Calculated properties

Calculations on V6O13 (space group C2/m) with r2SCAN+U yield a formation energy from the elements of -2.40 eV atom⁻¹. Experiment gives V6O13 (C2/m) a formation enthalpy of -1062 kcal/mol (298 K).

With HSE06+D3, we obtain for Bi2Se3 (space group Pnma) a calculated band gap Eg of 1.42 eV. When Bi2Se3 (tetradymite, R-3m) is measured, the band gap is 0.27 eV (298 K).

Calculations on hexagonal FeInO₃ with HSE06 yield a calculated band gap Eg of 3.09 eV.

With r2SCAN, we obtain for Ho3Cu4Ge4 (space group Immm) a theoretical density of 9.13 g/cm³, a decomposition energy (negative if stable) of -30 meV/atom and a density of states at the Fermi energy of 0.19 per eV per atom.

With r2SCAN+DMFT at 600 K with no U on the anions, paramagnetic, from the conductivity under 0.5 eV, we obtain for GaTi3N2 (space group P63/mmc) a ħω_p (DMFT, σ(ω) integrated from 0 to 0.5 eV) of 3.67 eV.

Calculations on scheelite-type SrMoO4 (space group I41/a) with r2SCAN (remark: without LO-TO splitting) yield a highest phonon wavenumber at q = 0 (without LO–TO splitting) of 902 cm-1. In the lab, it shows a highest zone-centre phonon of 886 cm⁻¹ (powder, FT-Raman).

With at 0 K, r2SCAN+rVV10, we obtain for Al2CS (space group Pna21) a max. clamped EO coefficient rij of 0.40 pm/V, a maximum clamped electro-optic figure of merit n³r of 6.2 pm/V and a best-direction ratio of clamped n³r to the dielectric constant along the field of 0.563 pm/V.

With Boltzmann equation in PET-MAD, on a structure that the potential relaxed and DFT didn't, we obtain for MgZnTeSe (space group R3m) (temperature: 300) an orientationally averaged κph at T = 300 K from the BTE with MLIP force constants of 15.48 W/(m K), a maximum directional lattice thermal conductivity κ_lat at T = 300 K (BTE with MLIP force constants) of 16.51 W/(m K), a LTC in the most thermally resistive direction at 300 K from the phonon Boltzmann equation with MLIP force constants of 13.42 W/(m K), a max/min LTC anisotropy at 300 K (MLIP-BTE) of 1.23, an isotropic average of κl at 300 K in the absence of isotopic disorder (MLFF-based Boltzmann transport calculation) of 16.34 W/(m K) and a mode-averaged relative phonon linewidth ⟨Γ/ω⟩ (MLFF + BTE, 300 K) of 0.74 %.

Calculations on InGa2AlO6 (space group C2/c) with TASK yield a calculated smallest vertical gap minus fundamental gap at the TASK level of 0.04 eV.

Calculations on In1 N1 O1 Zn1 (space group Pca2₁, orthorhombic) with Boltzmann equation in the hybrid HSE06 yield an off-diagonal fraction κOD/κL at 300 K from phonon Boltzmann transport at the HSE06 level of 1.00 %, a max-to-min anisotropy ratio of the phonon thermal conductivity at 300 K from HSE06 BTE calculations of 1.19, a lattice thermal conductivity along the least conductive direction at 300 K (BTE, HSE06) of 25.03 W/(m K), a mean frequency-normalised phonon linewidth at 300 K from HSE06 Boltzmann transport of 0.89 %, a HSE06-BTE ⟨κl⟩ at 300 K of 27.32 W/(m K) and a directionally averaged HSE06 κL at 300 K with 20 nm grains of 5.86 W/(m K).

Calculations on Pd7Cu (space group Fm-3m) with r2SCAN yield a cell volume per atom of 14.6 Å³/atom.

With Boltzmann equation in r2SCAN+rVV10, we obtain for Ba3 Cd2 P4 (space group C2/m, monoclinic) (remark: without scattering by electrons) a κL,max/κL,min at 300 K (r2SCAN, BTE) of 1.50, a minimum over directions of the lattice thermal conductivity κl at 300 K from r2SCAN Boltzmann transport of 1.97 W/(m K) and a Tr(κL)/3 at 300 K from DFT (r2SCAN) and the Boltzmann transport equation of 2.40 W/(m K).